C7H8O3 (P-1): calculated and measured properties

Volume. Calculations give 8.61 Å³/atom with r²SCAN+rVV10. Measurements give 9.56 Å³/atom (293 K, diffraction).